Computed values

DFT-r2SCAN run on Pt3GaB (space group R32) finished: main component Vzz of the EFG tensor at B = -0.15 ×10²¹ V/m², absolute value of eQV_zz/h at the boron nucleus = 0.149 MHz, highest NQR transition frequency for B = 0.075 MHz
DFT-r2SCAN run on Ti3Ni2Au (space group P-3m1), 197Au Mössbauer spectrum finished: quadrupole splitting ΔEQ of Au = -0.34 mm/s, main component Vzz of the EFG tensor at Au = -3.23 ×10²¹ V/m², EFG asymmetry parameter η at the Au site = 0.00
DFT-r2SCAN run on LaY2Cu (space group P4/mmm) finished: net spin moment = 0.00 μB/atom
r²SCAN + spin-orbit coupling run on NaNbS2 (space group P63/mmc), electrons (remark: The undoped crystal's own electrons and holes change the coefficient by 10 μV/K or more up to 10¹⁹ per cm³ at 900 K, and the second set's often at heavier doping and lower temperature too. Those values hang on the gap, and on giving electrons and holes the same relaxation time. r2SCAN usually makes a gap too narrow. HSE06 gives these bands a gap of 1.12 eV) finished: Seebeck coefficient α for a doping density of 1e+18/cm³ at 900 K = -281 uV/K
DFT-r2SCAN run on Ti3Pd2Zn (space group P4mm) finished: number of interstitial electrons per formula unit = 0.19
DFT-r2SCAN run on Ca2Al (space group I4/mmm) finished: net spin moment = 0.00 μB/atom
r²SCAN+rVV10 run on La8Ir3PtTe4 (space group R-3m) finished: main component Vzz of the EFG tensor at Ir = -7.88 ×10²¹ V/m², EFG asymmetry parameter η at the Ir site = 0.04, absolute value of eQV_zz/h at the iridium nucleus = 155 MHz, highest NQR transition frequency for Ir = 77.7 MHz, main component Vzz of the EFG tensor at Pt = -6.77 ×10²¹ V/m², EFG asymmetry parameter η at the Pt site = 0.00
r²SCAN with HSE06 band edges run on SrSnO3 (space group Imma), Sn vacancy (remark: The perfect crystal gains by a distortion that a defect or a carrier set off in another calculation, so it is probably unstable at 0 K, and these numbers are for the undistorted form) finished: (−3/0) defect level above the top of the valence band = 1.70 eV, (−3/0) defect level below the bottom of the conduction band = 1.78 eV, (−4/−3) defect level above the top of the valence band = 1.85 eV, (−4/−3) defect level below the bottom of the conduction band = 1.62 eV
r²SCAN+rVV10 with HSE06 band edges run on PbBi2Te4/HfS2 vdW heterojunction finished: CBO (PbBi2Te4 relative to HfS2) = -0.267 eV
DFT-r2SCAN run on Ca2BiHfO6 (space group R3) finished: root-mean-square displacement of Ca along one axis at 0 K = 0.047 angstrom, root-mean-square displacement of Bi along one axis at 0 K = 0.028 angstrom, root-mean-square displacement of Hf along one axis at 0 K = 0.028 angstrom, root-mean-square displacement of O along one axis at 0 K = 0.059 angstrom
G0W0@HSE06 run on stephanite (Ag5SbS4), using the r²SCAN-relaxed structure finished: calculated direct gap Eg^dir = 1.86 eV [experiment: band gap = 1.62 eV (stephanite, powder, diffuse reflectance spectroscopy)]
DFT-r2SCAN run on MnNi2Pt (space group P4/mmm) finished: main component Vzz of the EFG tensor at Pt = -1.68 ×10²¹ V/m², EFG asymmetry parameter η at the Pt site = 0.00